| Compound | Symmetry | System | Method | Remark | Result | experiment |
|---|---|---|---|---|---|---|
| AlGaAs₂O₈ | I4̄m2 | - | r2SCAN+D3(BJ) | - | formation energy -1.74 eV per atom | - |
| Zn₂NiCu | P4/mmm | - | hybrid DFT (HSE06) | - | electronic DOS in a window of about ±0.2 eV centered on the Fermi energy 0.293 states/eV per atom; average Fermi velocity 8.062 10⁵ m/s | - |
| PdSe₂F | C222₁ | +3% strain along [100], no Poisson relaxation | DFT (PBEsol) | without LO-TO splitting | highest phonon wavenumber at q = 0 (without LO–TO splitting) 307 1/cm | - |
| ZnCdTi₄O₁₀ | Amm2 | - | DFT (PBEsol) | - | directionally averaged hole effective mass (harmonic mean) 1.856 m_e; G_Hill 18.80 GPa; Hill Young's modulus E_H 52.84 GPa; highest Γ-point phonon frequency of the simulation cell 960.3 1/cm; mixing enthalpy with respect to Cmcm ZnTi₂O₅ and Cmcm CdTi₂O₅ 7.695 meV per atom; Poisson's ratio (Hill) 0.406 | - |
| Sn3SSe3Te2 | P3m1 | - | DFT-LDA | - | average volume per atom 25.4 A^3/atom | - |
| GaAlSb₂ | R3m | - | DFT (r2SCAN) | - | wavenumber of the lowest-lying optical phonon at the Brillouin zone centre (negative if imaginary) 46.68 1/cm; average κ_L at 300 K 41.35 W m⁻¹ K⁻¹; phonon thermal conductivity κ_ph in the plane normal to c at 300 K 41.49 W m⁻¹ K⁻¹; c-axis κ_lat at 300 K 41.08 W m⁻¹ K⁻¹; mean κ_lat of the monoisotopic crystal at T = 300 K 42.28 W m⁻¹ K⁻¹ | - |
| LiRhF₄ | Cmmm | -1.2% strain applied along the [010] axis | DFT (PBEsol) | without LO-TO splitting | highest phonon wavenumber at q = 0 (without LO–TO splitting) 560 1/cm | - |
| InGa₄AlSb₆ | P3m1 | - | DFT (PBEsol) | - | c44 21.92 GPa; Poisson's ratio (Hill) 0.268; theoretical Vickers hardness (H_v, empirical model) 4.033 GPa; polycrystalline longitudinal elastic wave velocity v_l 3.960 km/s; aggregate shear-wave velocity V_S 2.230 km/s; Θ_D (elastic) 238.6 K | - |
| K₂ZrBr₅I | I4mm | - | hybrid DFT (HSE06) | - | formation energy -1.74 eV per atom | - |
| NbOCl2Br | C2/m | at 8 GPa | DD-r2SCANH | - | calculated band gap 3.28 eV | - |
| MoW3C4 | Cm | - | DFT (PBEsol) | - | average volume per atom 10.9 A^3/atom | - |
| Na4Sn2Se3STe2 | P1 | - | DFT (PBEsol) | - | formation energy -0.65 eV per atom | - |
| α-Ti | P63/mmc | +0.5% uniaxial strain along [11-20] | DFT (PBEsol) | - | average volume per atom 16.8 A^3/atom | unstrained Ti (P63/mmc): volume 17.66 Å³/atom (diffraction) |
| BaIn₂S₂Se₂ | Cccm | - | DFT (PBEsol) | - | bulk modulus 31 GPa | - |
| YGaGe₂ | P4/mmm | - | PBEsol+SOC | doubtful | average Fermi velocity 7.643 10⁵ m/s | - |
| Cd2GeSiAsP3 | P1 | - | DFT (PBEsol) | - | formation energy -0.13 eV per atom | - |
| WMoAl₂ | Pm | - | MACE-MPA-0 (machine-learned potential) | - | formation energy -0.10 eV per atom | - |
| TlIn₃H₄Se₄ | P1 | - | HSE06+D3(BJ) | - | calculated band gap 1.92 eV | - |
| PtNiCuAl₃ | P3m1 | -1.2% strain applied along the [11̄00] axis | DFT (r2SCAN) | doubtful | strain energy 0.644 meV per atom | - |
| HfPd | P4/nmm | - | r2SCAN+rVV10 | - | formation energy -0.64 eV per atom | HfPd (Cmcm): formation enthalpy -134.8 kJ/mol, or -0.6986 eV/atom (high-temperature mixing calorimetry at 1400 K) |
| ZnInGaGeN₄ | Pm | - | PET-OMAD-S (machine-learned potential) | - | formation energy -0.24 eV per atom | - |
| TaNb₂Os₃Rh₆ | C2/m | - | DFT (PBEsol) | - | polycrystalline longitudinal elastic wave velocity v_l 6.009 km/s; aggregate shear-wave velocity V_S 3.403 km/s; Θ_D (elastic) 463.4 K | - |
| Ba₃Ca | P4/mmm | - | r2SCAN-L | doubtful: it includes the strain energy of another functional's geometry | formation energy 0.03 eV per atom | - |
| pyrite-type SiN₂ | - | +2% strain applied along the [111] axis | DFT-LDA | - | average volume per atom 7.3 A^3/atom | - |
| Ga₃PSb₂ | P3m1 | shear strain of +3% between the [0001] and [112̄0] directions | DFT (r2SCAN) | - | electronic DOS in a window of about ±0.2 eV centered on the Fermi energy 0.030 states/eV per atom; strain energy 2.522 meV per atom; shear stress component 1.040 GPa | - |
| NiAs-type niobium monosulfide | - | -1% strain applied along the [11̄00] axis | hybrid DFT (HSE06) | - | average volume per atom 15.2 A^3/atom | unstrained NbS (P63/mmc): volume 15.42 Å³/atom (diffraction) |
| KGaGe | P6₃/mmc | - | PET-MAD-S 1.6+D3(BJ) (machine-learned potential) | - | c44 15.93 GPa; Poisson's ratio (Hill) 0.187; polycrystalline longitudinal elastic wave velocity v_l 4.306 km/s; aggregate shear-wave velocity V_S 2.672 km/s; Θ_D (elastic) 292.2 K | - |
| VPd₇ | I4/mmm | - | hybrid DFT (HSE06) | - | electronic DOS in a window of about ±0.2 eV centered on the Fermi energy 0.420 states/eV per atom; G_Hill 71.52 GPa; Hill Young's modulus E_H 190.3 GPa; c11 250.3 GPa; c12 161.1 GPa; c13 153.6 GPa | - |
| InAl₃AsSb₃ | R3m | - | DFT (PBEsol) | - | bulk modulus 53 GPa | - |
| Zr₆Cr₃Ir₂Pd | Cmmm | - | hybrid DFT (HSE06) | - | calculated band gap 0.00 eV | - |
| Sr₂MnO₃ | Immm | +1% strain along [010], no Poisson relaxation | r2SCAN+rVV10 | - | electronic DOS in a window of about ±0.2 eV centered on the Fermi energy 0.102 states/eV per atom; spin polarisation near the Fermi level 4.35 %; largest atomic spin magnetic moment 3.240 μ_B | - |
| MgLaLuSiO₆ | R3 | - | MACE-MPA-0 (machine-learned potential) | - | G_Hill 84.75 GPa; Hill Young's modulus E_H 211.9 GPa; highest Γ-point phonon frequency of the simulation cell 694.1 1/cm; mixing enthalpy with respect to R3̄ MgLa₂SiO₆ and R3̄ MgLu₂SiO₆ 21.59 meV per atom; Poisson's ratio (Hill) 0.250; polycrystalline longitudinal elastic wave velocity v_l 6.029 km/s | - |